Computed values

zinc-blende CdS [F-43m] (-1% biaxial strain in the (110) plane) was studied in r2SCAN, where its average volume per atom equals 25 Å³ per atom. In experiments on unstrained CdS (F-43m), the volume is 24.81 Å³/atom (diffraction).